At the r²SCAN level, Ga4Y3 (Immm) shows a compression modulus of 76 GPa.

At the r2SCAN+rVV10 level, Nd3S2I5 (Pnma) shows a rigidity modulus of 14 GPa and a tensile modulus of 37 GPa.

At the r2SCAN+rVV10 level, Nb2ScB6 (P6/mmm) shows a ρ_calc of 5.81 g/cm³, a formation energy ΔEcp relative to the most competing phases of 19 meV per atom, an atomisation energy per atom of 7.07 eV per atom and an electronic density of states at the Fermi level N(EF) of 0.21 per eV per atom.

According to r²SCAN, the Ni3Ca2Si5 (010) surface (Ibam) (nonmagnetic calculation) has a surface energy per unit area of 1.30 J m-2.

At the LDA level, the CaB4 (211) surface (P4/mbm) shows a surface energy per unit area of 2.24 J m-2.

According to r2SCAN+U, CrTiNbO6 (P42nm) has a calculated Eg (direct) of 2.19 eV and a calculated fundamental gap including spin–orbit effects of 2.10 eV.

At the r2SCAN+rVV10 level, A15 Mo shows a net magnetization of 0.00 μ_B/atom.

According to r2SCAN+rVV10, the ordered Hf0.25Ti0.75 (20-21) surface (P6/mmm) has an E_vac − EF of 4.11 eV.

At the r²SCAN level, Al35PdN36 (P3m1) shows a rigidity modulus of 127 GPa and a tensile modulus of 316 GPa.

According to r2SCAN+rVV10, the Sn15TiTe16 (12-32) surface (Im-3m) has a surface energy per unit area of 0.41 J m-2.

According to r2SCAN+rVV10, PtBi8Ge7Se20 (Cm) has a volume of 25.8 Å³ per atom.

At the r²SCAN level, the Ga3ZnCuNa (010) surface (C2/m) (remark: on the NaGa side of (010), N next to Na, H to Ga and Na) shows a dissociation barrier of adsorbed NH3 (r2SCAN) of 1.31 eV, a DFT-r2SCAN reaction barrier for NH3 dissociation starting from the free molecule and clean surface of 0.79 eV, an adsorption energy ΔE_ads of NH3 dissociated into neighboring fragments, calculated with r2SCAN of 0.04 eV and a r²SCAN transition state energy for dissociative chemisorption of NH3 of 0.79 eV.

According to r2SCAN+D4, Si2Se (Pmmn) has a calculated energy gap of 0.00 eV.

At the r²SCAN level, ZrMgF6 (Fm-3m) shows a volume of 15.9 Å³ per atom.

At the r²SCAN level, ZnCu2GeSe2S2 (Pmn2_1) shows a calculated energy gap of 0.62 eV. In experiments on ZnCu2GeSe2S2 (alloy, I-4), the band gap is 1.69 eV (film, external quantum efficiency edge).

According to HSE06, V15TaZn24O64 (Cm) has a calculated energy gap of 4.33 eV.

At the r²SCAN level, the Pd3Se2 (10-11) surface (R32) shows a surface energy per unit area of 0.59 J m-2.

According to HSE06 with spin-orbit coupling, Zn2TeSe (P-4m2) has an offset of the lowest direct bandgap above the fundamental bandgap (HSE06 hybrid functional with spin–orbit interaction) of 0.00 eV and a spin–orbit lowering of the HSE06 gap Eg of 0.26 eV.

At the HSE06 level, ordered In0.5Ga0.5N (Pna2_1) shows a calculated Eg (direct) of 1.76 eV and a calculated fundamental gap including spin–orbit effects of 1.76 eV. Measurements on In0.5Ga0.5N (alloy, wurtzite, P63mc) find a band gap of 1.75 eV (film, 295 K, optical absorption).

At the r²SCAN level, GaCoMg (Imma) shows a calculated energy gap of 0.00 eV.

According to the study of doping limits (r2SCAN+rVV10, against HSE06's band edges), realgar (As4S4) (P2_1/c) has an n-type doping limit below the conduction band minimum of 0.25 eV.

At the r2SCAN, with faces that a learned potential relaxed and DFT didn't level, Na3Au2Sn (Fmm2) shows an E_form of a 5 nm particle from MLFF-relaxed slabs not re-relaxed in DFT of -0.245 eV per atom.

According to r²SCAN, the C14 Co3Mo2Si (10-10) surface has a surface energy per unit area of 2.88 J m-2.

According to r2SCAN+rVV10, ordered ZnTe0.8S0.2 (Imm2) has a flatness of the Wulff construction of 1.01.